We ran LDA on AlGa2As3 [P3m1] and found that its orientationally averaged effective hole mass (harmonic average) is 0.115 m₀.

When RuTiSr2O6 [P4/mmm] (at p = 4 GPa) is calculated with GGA-PBEsol (remark: doubtful), the spin polarisation in the vicinity of the Fermi level is 19.88 % and the largest local magnetic moment (spin contribution) is 0.364 μ_B.

When KPd2As2 [P4/mmm] is calculated with PET-OMat-S (machine-learned potential), the incompressibility is 59 GPa.

We ran optB88-vdW+U on CdMnC2O6 [R-3] (lattice parameters set to MnFeC2O6 values) and found that its largest local magnetic moment (spin contribution) is 4.585 μ_B.

When ZrN [P63/mmc] (-3% uniaxial strain along [1-100]) is calculated with GGA-PBE (remark: doubtful), the average vF is 4.662 10⁵ m/s.

We ran revPBE on ordered Ga0.5In0.5Sb [P3m1] and found that its incompressibility is 37 GPa.

We ran r²SCAN on AlInO3 [R32] (+1% biaxial (0001) strain at constant perpendicular cell length) and found that its CBM effective mass is 0.28 m₀.

We ran GW (G₀W₀@PBE) on rutile TiO2 (uniaxial [110] strain of +3%) and found that its calculated minimum direct band gap is 3.301 eV. In the lab, unstrained TiO2 (rutile, P42/mnm) shows a smallest direct gap of 3.2 eV.

We ran PBE+D3(BJ) on SnZnN2 [P-6m2] (lattice parameters set to ZnGeN2 values) and found that its D(E) averaged from about 0.2 eV below to about 0.2 eV above EF is 0.225 states/eV per atom.

We ran B3LYP on ordered In0.5Al0.5Sb [P-4m2] (biaxial ε∥ = +1%, (110) plane) and found that its calculated minimum direct band gap is 1.489 eV.

We ran GGA-PBEsol on NbTaLi2O6 [R-3] (uniaxial [11-20] strain of -1%) and found that its cell parameter a is 5.158 angstrom, its c is 13.77 angstrom, its volumetric mass density is 6.059 g/cm^3, its average nearest-neighbour interatomic distance is 1.976 angstrom, its distance from oxygen to the closest atom in its first coordination shell is 1.974 angstrom and its distance from O to its farthest first-shell neighbor is 1.987 angstrom.

When CdZn4O5 [Imm2] is calculated with MACE-MPA-0 (machine-learned potential), the volume per atom is 13.2 A^3/atom.

When TiZrSiGe [Pm] (at p = 8 GPa) is calculated with GGA-PBEsol, the volume per atom is 15.5 A^3/atom.

We ran GGA-PBE on SnCs2BrI5 [I4mm] and found that its CBM effective mass is 0.28 m₀.

When AlMn2Sb3 [P-6m2] (at p = 9 GPa) is calculated with LDA (remark: doubtful), the D(E) averaged from about 0.2 eV below to about 0.2 eV above EF is 0.590 states/eV per atom.

When cubic NiRbF3 [Pm-3m] (lattice parameters set to KNiF3 values) is calculated with GGA-PBE, the highest Gamma-point phonon wavenumber of the calculated cell is 458.0 cm⁻¹ and the largest local magnetic moment (spin contribution) is 1.597 μ_B.

We ran rSCAN on CuTlO [Cmcm] and found that its orientationally averaged effective hole mass (harmonic average) is 0.638 m₀.

When Ni7PdSi8 [Pm] (biaxial ε∥ = -1%, (010) plane) is calculated with GGA-PBE, the volume per atom is 12.5 A^3/atom.

When La2NP [R-3m] is calculated with LDA (remark: doubtful), the D(E) averaged from about 0.2 eV below to about 0.2 eV above EF is 0.130 states/eV per atom.

When BiLiO3 [R-3c] is calculated with mBJ (remark: doubtful), the orientationally averaged effective hole mass (harmonic average) is 2.093 m₀.

When Fe2SrP4O14 [P-1] (non-spin-polarized) is calculated with GGA-PBE, the volume per atom is 11.8 A^3/atom. Measurements on Fe2SrP4O14 (P-1) find a volume of 12.15 Å³/atom (298 K, diffraction).

When In2Al5P7 [R3m] (on the lattice of In2Ga5P7) is calculated with GGA-PBE, the calculated E_gap is 1.22 eV.

We ran GGA-PBEsol on rutile-type ZrO2 [P42/mnm] (biaxial ε∥ = +0.5%, (001) plane) and found that its elastic strain energy is 0.541 meV per atom and its average in-plane stress (tensile positive) is 1.675 GPa.

When hexagonal GaN (+4.5% biaxial (0001) strain at constant perpendicular cell length) is calculated with HSE06@PBE, the calculated E_gap is 2.14 eV. Experiment gives unstrained GaN (wurtzite, P63mc) a band gap of 3.4 eV (optical).